## RuCoNiSi6 [Imm2, #44]
PBEsol results
DOS within ~0.2 eV of EF: 0.375 states/eV per atom

## VNbO4 [P21/c, #14], no spin
r²SCAN results
remark: doubtful: it includes the strain energy of another functional's geometry
total energy referenced to the ferromagnetically initialised calculation: 823.1 meV per V atom

## hexagonal lanthanum oxysulfide, -0.75% biaxial strain in the (0001) plane
MACE-MPA-0 (machine-learned potential) results
ΔE vs. the undeformed cell: 1.120 meV atom⁻¹
mean biaxial stress (tension positive): -1.234 GPa

## MoCo2 [Fd-3m], +1.2% biaxial strain in the (001) plane
PET-OMat-S (machine-learned potential) results
ΔE vs. the undeformed cell: 4.172 meV atom⁻¹
mean biaxial stress (tension positive): 4.532 GPa

## TiMoAl6 [P4/mmm, #123]
MACE-MPA-0 (machine-learned potential) results
atomic volume: 15.0 Å3/atom

## Al2B2N3As [P3m1, #156]
PET-OMat-S (machine-learned potential) results
remark: without LO-TO splitting
ω_max(Γ): 1053 cm⁻¹

## GaAlAs2 [P3m1]
r2SCAN+SOC results
computed smallest valence-to-conduction band gap at the same k-point: 1.105 eV

## 2H-silicon carbide [P63mc, #186]
PBEsol results
remark: without LO-TO splitting
ω_max(Γ): 824 cm⁻¹
experimental value: SiC (3C (zinc blende), F-43m): highest zone-centre phonon 797.5 cm⁻¹ (292 K, FTIR reflectance)

## cubic perovskite calcium titanate
GW (G0W0 from PBE) results
computed smallest valence-to-conduction band gap at the same k-point: 3.901 eV
experimental value: CaTiO3 (orthorhombic perovskite, Pnma): smallest direct gap 3.5 eV (Gamma-Gamma, approximate)

## MgV2Nb2O9 [Cmc21]
r²SCAN results
magnetization M: 0.00 μB/atom

## CoFe [Fd-3m, #227]
WC results
spin polarization around the Fermi energy: -21.28 %
maximum local spin moment: 2.252 μ_B
experimental value: CoFe (ordered CsCl type, Pm-3m): ordered moment 3.05 μB (for Fe, approximate)

## NbMo3S7Se [P3m1, #156], +0.5% biaxial strain in the (0001) plane
PBE+D3(BJ) results
atomic volume: 18.0 Å3/atom

## In3GaAs4 [R3m, #160], on the lattice of In3GaP4
PBEsol results
remark: without LO-TO splitting
ω_max(Γ): 282 cm⁻¹

## W2IrPt [Pmm2, #25]
PBEsol results
polycrystalline transverse sound velocity: 3.056 km/s
Debye temperature from elastic constants: 411.3 K

## ferberite (FeWO4) [P2/c], -2% uniaxial strain along [001]
PBEsol results
longest W–neighbour distance in the first coordination sphere: 2.106 angstrom
⟨ε⊥⟩: 0.633 %

## SnSi5 [P3m1, #156], +1% biaxial strain in the (0001) plane, other dimensions held
GFN1-xTB (tight binding) results
remark: without LO-TO splitting
ω_max(Γ): 457 cm⁻¹

## Li4CaSe2I2 [P4/mmm]
PBEsol results
bulk modulus B0: 25 GPa

## Zn3HgSTe3 [P3m1, #156]
PBE results
computed band gap: 0.00 eV

## ScV2N2I [P-6m2, #187]
PET-OMat-S (machine-learned potential) results
heat of formation: -0.76 eV atom⁻¹

## Li2CuSb [F-43m, #216], -1% biaxial strain in the (001) plane
PBEsol results
mass density: 5.454 g/cm^3
mean NN distance: 2.701 angstrom
minimum first-shell coordination distance d_min of Li: 2.701 angstrom
longest Li–neighbour distance in the first coordination sphere: 2.701 angstrom
relative change in the (001) interplanar spacing: 1.185 %

## Li2BiAsO6 [P4/m, #83]
WC results
remark: doubtful
DOS within ~0.2 eV of EF: 0.138 states/eV per atom

## InGaSSe, 2D slab, -1% uniaxial strain along a shortest lattice vector
HSE03 results
computed smallest valence-to-conduction band gap at the same k-point: 1.976 eV

## HfTiSi2 [Pmc21], -1% biaxial strain in the (001) plane
PET-OMAD-S (machine-learned potential) results
atomic volume: 15.5 Å3/atom

## Bi3SbTe6, sheet, +0.8% biaxial strain in its plane
MS2 results
ionization energy: 5.35 eV

## TiSiC2 [P63mc, #186], on the lattice of HfSiC2
PBE results
computed band gap: 1.22 eV

## IrNi3Ge2Si2 [Pm, #6]
PBE results
atomic volume: 13.7 Å3/atom

## Li2RhGa [F-43m, #216], on the lattice of Li2AuGa
LDA results
lowest zone-centre optic mode frequency (negative when imaginary): 148.1 cm⁻¹

## In4TeS3, 2D slab, +2% biaxial strain in its plane
HSEsol results
computed smallest valence-to-conduction band gap at the same k-point: 2.516 eV

## LuAgS2 [I41/amd], +1.6% biaxial strain in the (100) plane
optB88-vdW results
computed smallest valence-to-conduction band gap at the same k-point: 1.966 eV

## HfSiC2 [P63mc, #186]
PET-OMAD-S (machine-learned potential) results
remark: without LO-TO splitting
ω_max(Γ): 800 cm⁻¹

## SnGe6Si [Pm]
GFN1-xTB (tight binding) results
atomic volume: 24.9 Å3/atom

## In3NPAs [P3m1]
PBEsol results
atomic volume: 22.7 Å3/atom